Calculated properties

sigma-phase Ta2Al
functional: LDA
formation energy from the elements: -0.24 eV atom⁻¹
experimental value: formation enthalpy = -34.2 kJ/mol (298 K, Knudsen effusion mass spectrometry)

K3SbS4 (space group Cmc21)
functional: r2SCAN+rVV10
theoretical energy band gap: 2.67 eV

tetradymite-type Sb2Te2Se (space group R-3m)
functional: PBE0
T_Debye: 140 K

1T-CrTe2
functional: vdW-DF-cx
lattice parameter along the a axis: 3.770 angstrom
lattice parameter c: 6.016 angstrom
experimental value: a = 3.788, c = 6.103 Å (powder X-ray diffraction)

CaZn2 (space group Imma)
functional: vdW-DF-cx
volume: 20.2 Å³ per atom

hexagonal Na3Sb (space group P6_3/mmc), geometry from r2SCAN plus rVV10 nonlocal correlation
functional: evGW0
theoretical min. direct gap: 1.60 eV
experimental value: band gap = 1.1 eV (hexagonal, n-type photocathode)

FeB-type TiSi (space group Pnma)
functional: AM05
volume: 14.4 Å³ per atom

alpha-Li3N
functional: BLYP
formation energy from the elements: -0.53 eV atom⁻¹
experimental value: formation enthalpy = -164.56 kJ/mol (298 K)

Sn2P2Se6 (space group P2_1/c), geometry from r2SCAN plus rVV10 nonlocal correlation
functional: an optimally tuned hybrid with spin-orbit coupling
theoretical min. direct gap: 1.98 eV
experimental value: band gap = 1.73 eV (single crystal)

calcite CaCO3 (space group R-3c)
functional: rVV10
isotropic modulus of rigidity: 32.9 GPa
E_iso: 87.3 GPa
isotropic Poisson's ratio: 0.324
elastic stiffness coefficient c11: 160 GPa
elastic stiffness coefficient c12: 65.8 GPa
elastic stiffness coefficient c13: 61.2 GPa
experimental value: shear modulus = 31.8 GPa, Young's modulus = 88.3 GPa (polycrystal, 298 K, pressed powder compact, extrapolated to zero porosity, four-point beam flexure), Poisson's ratio = 0.32 (calcite, isotropic polycrystalline average), C11 = 148.06 GPa (calcite, single crystal, 300 K), C12 = 53.9 GPa (calcite), C13 = 53.4 GPa (calcite, single crystal, 298 K)

HoPt3 (space group Pm-3m)
functional: r2SCAN0
lattice parameter along the a axis: 4.052 angstrom
experimental value: a = 4.058 Å (ordered Cu3Au type)

mohite (Cu2SnS3)
functional: rev-vdW-DF2
lattice parameter along the a axis: 6.671 angstrom
length of lattice vector b: 11.552 angstrom
lattice parameter c: 6.702 angstrom
lattice angle β: 109.67 °
experimental value: a = 6.66, b = 11.54, c = 6.66 Å (powder, XRD, on the paper's own axes)